Calculated properties

Experimentally, Zn (P63/mmc) has a volume of 15.21 Å³/atom (diffraction). Calculations on hexagonal close-packed Zn with MS2 yield an atomic volume of 14.0 Å³/atom.

As measured, CaGeO3 (Pnma) has a volume of 10.32 Å³/atom (diffraction). With vdW-DF2, we obtain for CaGeO₃ perovskite [Pnma] an atomic volume of 11.4 Å³/atom.